r²SCAN gives germanium diphosphide (GeP2) (Pa-3, #205) a computed bandgap of 0.0 eV.
HSE06 gives Bi3TaO7 (C2221, #20) a computed bandgap of 3.4 eV.
r2SCANh gives CaTi2O5 (Pbam, #55) a computed bandgap of 4.0 eV.
HSE06 gives Li2BiSbSe4 (Imma) a computed bandgap of 1.7 eV.
HSE06 gives SnMo2O8 (P21/c, #14) a computed bandgap of 2.9 eV.
r2SCAN+U predicts that CuSc3O5 (Pbam, #55) has a computed bandgap of 1.5 eV.
HSE06 predicts that (NF3)(CF4) (R3m) has a computed bandgap of 9.5 eV.
r2SCAN+U gives Ca4CrIrV2O12 (P-1) a computed bandgap of 0.6 eV.
HSE06 predicts that LiGa7N7H (P3m1) has a computed bandgap of 1.3 eV.
HSE06 predicts that AgPtAuO4 (P2/m) has a computed bandgap of 0.7 eV.
DD-RSH-CAM with spin-orbit coupling predicts that Rb2CuTaTe4 (Fddd, #70) has a computed bandgap of 2.0 eV.
HSE06 predicts that CuB3SeS3 (C2/m, #12) has a computed bandgap of 1.2 eV.
HSE06 gives NaCoPtO4 (Pmmn, #59) a computed bandgap of 3.5 eV.
HSE06 gives Mg4Cd2SeS5 (P3m1, #156) a computed bandgap of 2.4 eV.
HSE06+D3 gives KZnInSbAs (Pnma, #62) a computed bandgap of 0.5 eV.
HSE06 predicts that Lu4B6O15 (R3, #146) has a computed bandgap of 6.6 eV.
HSEsol predicts that Cu3Sn2Si3P6 (I-43m, #217) has a computed bandgap of 0.5 eV.
HSE06 gives NbCoPb (F-43m) a computed bandgap of 1.3 eV.
HSE06 gives Sc2CS (P63/mmc, #194) a computed bandgap of 0.4 eV.
HSE06 gives Zr3GeO8 (I-42m, #121) a computed bandgap of 5.7 eV.
HSE06 gives NbSbO4 (Pna21, #33) a computed bandgap of 3.7 eV. Experiment gives it a band gap of 3.1 eV (powder, diffuse reflectance).
r²SCAN predicts that Li3Rh4As (R-3m, #166) has a computed bandgap of 0.0 eV.
DD-RSH-CAM with spin-orbit coupling gives Hg2GeSe4 (I-4, #82) a computed bandgap of 1.3 eV. Experimentally, it has a band gap of 1.17 eV (powder, UV-vis diffuse reflectance).
HSE06 predicts that Ba3LaLu2ScO9 (R3, #146) has a computed bandgap of 4.7 eV.